formula	symmetry	system	lab value	method	remark	computed band gap [eV]
La2Ga2O2Se3S	#26	-	-	HSE12s+SOC	-	2.70
Y2Ga2AlN5	#166	-	-	HSE06	-	2.03
Ta3Li2	I4/mmm	on the lattice of Ta3Cu2	-	optB86b-vdW	-	0.00
BN	#216	ε_biax = +1% in the (111) plane	unstrained BN (cubic, F-43m): band gap 6.1 eV (single crystal, indirect, absorption onset, reflectance and transmittance)	GFN1-xTB (tight binding)	-	9.48
TiV2Cr	#123	-	-	rSCAN	-	0.00
SnGe9Si2	#156	-	-	HSE06	-	0.00
SrLiBi	#187	-	-	GW (G₀W₀@r²SCAN)	-	0.86
In3Al3Sb2As4	#156	P = 4 GPa	-	PBEsol	-	0.40
Ti3Pt2NiGa3	#189	-	-	HSEsol+SOC	-	0.00
Fr2AgSbBr2Cl4	#139	-	-	r²SCAN+D4	-	1.34
Ba3SrGe2Se8	#6	-	-	HSE06	-	2.49
SrZn2F6	#12	+2.4% (001) biaxial strain, out-of-plane dimension fixed	-	DD-r²SCANH	-	10.58
Nb2VAu	P4/mmm	-	-	mBEEF	-	0.00
Mo3IrAgAl3	P3m1	-	-	sX-LDA	-	0.00
ordered Sn0.25Si0.75	#10	-	-	r²SCAN50+SOC	doubtful	2.06
NbSi	#62	-	-	HSE06	-	0.00
MgCd2Se2Te	#44	-	-	HSE06	-	1.94
CsLiZnTe2	P3m1	-	-	optB86b-vdW	-	0.72
Cs2AgBiCl6 double perovskite	-	ε_biax = -1.6% in the (001) plane	unstrained Cs2AgBiCl6 (elpasolite (double perovskite), Fm-3m): band gap 2.77 eV (powder, indirect)	mBEEF	-	2.21
ScZnAlO4	Imma	-	-	r2SCAN	-	4.04
Ba2MgCd3Ge4	#21	ε_biax = +0.5% in the (001) plane	-	HSE06	-	0.00
spinel Hf3N4	-	-	Hf3N4 (I-43d): band gap 2.05 eV (soft X-ray absorption and emission spectroscopy)	TM	-	0.95
ScYTa2O8	#3	-	-	r²SCAN+rVV10	-	4.71
AgSnBi	F-43m	-	-	sX-LDA	-	0.00